Calculated properties

Within HSE06 on r²SCAN geometries, an O atom (bonded to 2 Ga and 1 Zn; 3.15 Å from the defect) at an O vacancy holding one H (charge +1; as H on metal; the missing O was bonded to 2 Ga and 2 Zn; nearest metals Ga at 1.8 Å, Zn at 2.0 Å, Ga at 2.5 Å, Zn at 2.7 Å and Zn at 2.9 Å) in amorphous Ga-Zn oxide (Ga:Zn = 1:1) (remark: such values missed their lab check; a learned potential made the glass) is found to have a quadrupole coupling C_Q of ¹⁷O of 5.49 MHz.

The reaction SiMe3Cl → SiMe3* + Cl* (dissociative adsorption) on bare TiN(100) (1.16 nm² cell) was studied in rev-vdW-DF2//r²SCAN+rVV10 (remark: r2SCAN+rVV10 missed its lab check on barriers; its electronic state is in doubt), where its activation barrier (from the adsorbed state) equals 0.90 eV, its transition-state energy (relative to the separated reactants) equals 0.33 eV, its reverse barrier equals 0.98 eV and its overall barrier (largest rise from any state to a later one) equals 0.90 eV.

The reaction [S]* + Mo(CO)6 → [S]Mo(CO)5* + CO at a full inhibitor layer of benzenethiol (bound by PhSH → C6H5* + S* + ½ H2; 2.0 per nm²) on clean (110) facet of W (1.48 nm² cell) was studied in rev-vdW-DF2//r²SCAN+rVV10 (remark: not checked against measurements), where its reaction energy (from the separated reactants to the adsorbed products) equals -1.20 eV and its reaction energy (from the separated reactants to the separated products) equals 0.45 eV.

Within RPBE//rev-vdW-DF2, the dissociation of adsorbed SiHCl3 into adsorbed SiHCl2 and Cl on Ir(111) (remark: it probably has a faster way to split; the saddle is mainly another motion than the bond's breaking; the reactant is unbound in this method, so this means little) is found to have an activation barrier from the adsorbed reactant of 0.97 eV.

Within rev-vdW-DF2, the reaction N2* → 2 N* on Mo(110) precovered with 10.7 O per nm² (1.12 nm² cell) (remark: this method missed its lab check on clean surfaces' barriers; the layer has a lower arrangement that the search missed; the barrier may be far too high, as the path may not begin at the reactant's lowest pose; the layer rearranges into a higher form than its reference, and a lower one may exist) is found to have an activation barrier from the adsorbed reactant of 1.16 eV, an energy of the transition state relative to the gas-phase reactant of 0.49 eV and an energy of the transition state less that on the clean surface, both relative to the gas of 1.48 eV.

Within ωB97X-D3(BJ), the bimolecular gas-phase exchange TiF4 + SiH2I2 → TiF3I + SiH2FI is found to have a Ti-F distance (reacting bond in the first reactant) of 1.74 Å, a Ti-F Mayer bond order (reacting bond in the first reactant) of 0.98, a Hirshfeld charge on the Ti in the first reactant of 0.84 e, a Si-I distance (reacting bond in the second reactant) of 2.41 Å, a Si-I Mayer bond order (reacting bond in the second reactant) of 1.18 and a Hirshfeld charge on the Si in the second reactant of 0.24 e.

Within LAK on r²SCAN geometries, an O atom (of a hydroxyl; neighbours In at 2.23 Å (which has 5 O), In at 2.27 Å (6 O), In at 2.43 Å (6 O); H at 0.980 Å; 0.98 Å from the defect) at an O vacancy holding two H (charge +2; as one H on metal and a hydroxyl; the missing O was bonded to 2 In and 1 Ga; nearest metals Ga at 1.9 Å, In at 2.3 Å, In at 2.3 Å, Ga at 3.6 Å and In at 3.7 Å) in amorphous In-Ga oxide (In:Ga = 1:1) (remark: such values missed their lab check; a learned potential made the glass) is found to have a quadrupole coupling C_Q of ¹⁷O of -5.42 MHz and a field-gradient asymmetry η of 0.68.

As measured, ScNi2Ga (Fm-3m) has a = 6.025 Å. Within r2SCAN, ScNi2Ga (Fm-3m) is found to have a lattice constant a of 5.987 Å.

An O atom (bonded to 3 In and 1 Zn; 3.50 Å from the defect) at an O vacancy (charge +2; the missing O was bonded to 2 In, 1 Ga and 1 Zn; nearest metals Zn at 2.2 Å, Ga at 2.4 Å, In at 2.4 Å, In at 2.6 Å and Zn at 3.5 Å) in amorphous In-Ga-Zn oxide (In:Ga:Zn = 2:1:1) was studied in r2SCAN (remark: not checked against measurements; a learned potential made the glass; without the cell's charged background, about 0.2 eV higher per unit of positive charge; with the core hole its sign may differ), where its initial-state O 1s binding-energy shift (relative to its element's mean in the defect-free film) equals 0.05 eV and its initial-state O 1s binding-energy shift (relative to the same atom without the defect) equals 0.10 eV.

Within HSE06-D3(BJ)//r²SCAN+rVV10, the ligand transfer F* + B(CH3)3 → CH3* + BF(CH3)2, which hands CH3 to a top Hf atom (originally bonded to 6 F) on HfF4(100) (1.52 nm² cell) (remark: r2SCAN+rVV10 missed its lab check on barriers) is found to have an activation barrier (from the adsorbed state) of 0.51 eV, a transition-state energy (relative to the separated reactants) of 0.15 eV, a reverse barrier (from the adsorbed products) of 0.21 eV and an overall barrier (largest rise from any state to a later one, desorption included) of 1.00 eV.

Within PBE0-D3(BJ)/SMD//B3LYP-D4, HF attack on a GeH2(OH)-SGeH3 cluster representing GeS2 with Ge–S bond rupture in aqueous medium (3 further explicit waters, etchant at 1 mol/L, an alternative to the lowest path found, associative path) (remark: this method missed its lab check) is found to have a Gibbs energy barrier at 25 °C (largest rise from the reactants or any minimum reached first) of 69.6 kJ/mol.

A Zn atom (bonded to 4 O; 3.44 Å from the defect) at interstitial H (charge -1; as a hydroxyl; nearest metals Zn at 2.4 Å, Ga at 2.5 Å, Zn at 3.0 Å, In at 3.2 Å and Ga at 3.3 Å) in amorphous multicomponent oxide with In, Ga and Zn cations in a mole ratio of 4:2:3 was studied in r2SCAN (remark: not checked against measurements; a learned potential made the glass; it may ionize in a larger cell; metals trap two of the electrons, and in HSE06 such forms are almost never as stable as charge +1; includes a lasting rearrangement of the glass; without the cell's charged background, about 0.2 eV higher per unit of positive charge; with the core hole its sign may differ), where its initial-state Zn 1s binding-energy shift (relative to its element's mean in the defect-free film) equals 0.02 eV and its initial-state Zn 1s binding-energy shift (relative to the same atom without the defect) equals -0.21 eV.

Within r²SCAN+rVV10, the reaction O-H* + HfCl4 → O-HfCl3* + HCl (first ligand exchange) on α-quartz SiO2(10-10) with 7.6 vicinal silanols per nm² (1.31 nm² cell) is found to have a length of the new Hf-O bond in the product of 1.91 Å.

Within r²SCAN with HSE06 band edges, Ag on the Ga site in CuAu-ordered GaAlAs2 (No. 115) (an ordered alloy) is found to have a zero phonon line (electron capture at charge -1) of 0.95 eV, a relaxation energy (electron capture at charge -1) of 0.13 eV, a mean phonon energy (electron capture at charge -1) of 31 meV, a lower bound on the Huang Rhys factor (electron capture at charge -1) of 4.3, a classical barrier to nonradiative capture (electron capture at charge -1) of 1.26 eV and an emission width at 300 K (electron capture at charge -1) of 0.21 eV.

Within rev-vdW-DF2, Ru(cod)(CO) adsorbed on Ru(0001) (cod: 1,5-cyclooctadiene) is found to have a shortest bond from adsorbate Ru to surface Ru of 2.44 Å, a shortest bond from adsorbate C to surface Ru of 2.13 Å, a shortest bond from adsorbate O to surface Ru of 2.18 Å, a longest Ru-C bond length within the adsorbate of 2.21 Å, a longest C-C bond length within the adsorbate of 1.56 Å and a C-O bond length within the adsorbate of 1.26 Å.

An O atom (bonded to 2 In, 1 Ga and 1 Zn; 3.60 Å from the defect) at an O vacancy holding one H (charge -1; as H on metal; the missing O was bonded to 1 In, 1 Ga and 1 Zn; nearest metals In at 1.8 Å, Zn at 1.9 Å, Ga at 2.1 Å, In at 2.7 Å and In at 3.5 Å) in amorphous InGaZnO4 was studied in r2SCAN (remark: such values missed their lab check; a learned potential made the glass; it may ionize in a larger cell; metals trap two of the electrons, and in HSE06 such forms are almost never as stable as charge +1), where its quadrupole coupling C_Q of ¹⁷O equals 1.96 MHz and its field-gradient asymmetry η equals 0.54.

Within r2SCAN, near-interfacial V_O in an amorphous Al2O3/InGa3Zn2O8 bilayer, both layers amorphous (0.4 Å into the amorphous Al2O3 from interface 2, total charge 0, reaction: among the atoms of the O vacancy + H2, a step that breaks Ga-H, Zn-O, Zn-O, O-Al and O-H and forms Ga-H, Zn-O, Zn-O, O-Al, Al-H, Al-O and Al-H) (remark: one path at one site in one model; a more direct path may be much lower; only H's modes are counted, with one too many at the saddle; not checked against measurements) is found to have a zero-point correction to the forward barrier (with hydrogen) of -0.116 eV, a zero-point correction to the forward barrier (with deuterium) of -0.082 eV, a zero-point correction to the reverse barrier (with hydrogen) of -0.039 eV, a zero-point correction to the reverse barrier (with deuterium) of -0.027 eV, a zero-point correction to the reaction energy (with hydrogen) of -0.077 eV and a zero-point correction to the reaction energy (with deuterium) of -0.054 eV.

Within PBEsol, wurtzite GaN alloyed with Mg and Ti at 8.33% and 8.33% of the cation sites, respectively ((0001) film at -2% biaxial strain, one quasi-random Ga40Mg4Ti4N48 cell, single domain) (remark: not checked against measurements) is found to have a piezoelectric constant e33 of 0.65 C/m², a piezoelectric constant e31 of -0.61 C/m², a piezoelectric constant e15 of -0.36 C/m² and a piezoelectric constant e31,f of a clamped film of -0.81 C/m².

a free-standing (001) film of 6 cation layers cut from tetragonal (P42/nmc) HfO2 (indexed on a 3.6 × 3.6 × 5.2 Å cell, with 2 NH3 taken up on each face per 25 Å² cell) was studied in one-shot HSE06 on r²SCAN+rVV10 orbitals and geometries (remark: not checked against measurements), where its energy of the crystal that it was cut from relative to the bulk monoclinic (P21/c) phase equals 155.5 meV per cation.

Within r²SCAN+rVV10, the reaction Si-H + H2 → Si-H + H2 of one molecule with one Si-H bond in hydrogenated amorphous Si network (H12Si108) in which 10% of the atoms are H (at one 1.5 Å bond picked for a low product, with the attacked Si bonded to 1 H and 3 Si, and the leaving H to 1 Si, with the molecule beside it, before it reacts) (remark: a learned potential made the glass) is found to have a Bader charge of the attacked Si of 0.59 e, a Bader charge of the leaving H of -0.63 e, a Bader charge of the molecule's attacking H of 0.00 e and a Bader charge of the transferred H of -0.01 e.

an N dangling bond (backed by two Si and one Ga) near the interface of Si3N4 on the polar faces of GaN (1.1 Å into the amorphous Si3N4 from interface 1, the Ga face, (0001), of GaN against Si3N4, total charge 0, reaction: N-H + H′2 → N-H′ + HH′) was studied in RPBE (remark: one path at one site in one model; not checked against measurements), where its energy of the initial state relative to the neutral passivated site alone and H2 in the gas equals 1.17 eV, its energy of the transition state relative to the neutral passivated site alone and H2 in the gas equals 4.06 eV and its energy of the final state relative to the neutral passivated site alone and H2 in the gas equals 1.17 eV.

The reaction CH3* → CH2* + H* (decomposition of an adsorbed fragment; the group's H moves to a surface C atom that is bonded to its site) at two bonded surface atoms (Si-CH3 and bare C) on otherwise H-covered 4H-SiC(11-20) (1.07 nm² cell) was studied in transition-state theory on RPBE//r²SCAN+rVV10 (remark: r2SCAN+rVV10 missed its lab check on barriers), where its log10 of the rate constant of crossing the barrier in s⁻¹ (1100 °C) equals 6.7, its log10 of the rate constant of crossing the barrier in s⁻¹ (1350 °C) equals 7.7 and its log10 of the rate constant of crossing the barrier in s⁻¹ (1600 °C) equals 8.5.

Within DD-PBE0 on HSE06 geometries, the C-N pair (C_O–N_O) in β-gallium(III) oxide (No. 12) (charge 0, spin 1/2, on the O site with 3 Ga at a mean 1.87 Å and the O site with 3 Ga at a mean 1.87 Å, about Cs symmetry, nucleus: Ga with 5 O at 1.94 to 2.10 Å and 1 N at 2.06 Å, 2.94 Å from the atom with the most spin) (remark: this charge is never the stable one; the isotropic part lacks core polarization) is found to have an isotropic ⁶⁹Ga hyperfine coupling a of -21.4 MHz and an axial ⁶⁹Ga hyperfine coupling b (A∥ = a + 2b) of -0.53 MHz.

Within PBE0-D3(BJ)//ωB97X-D3(BJ), the gas-phase dissociation SnH2Ph → SnHPh + H (remark: not checked against measurements) is found to have a bond dissociation energy at 0 K of 1.90 eV.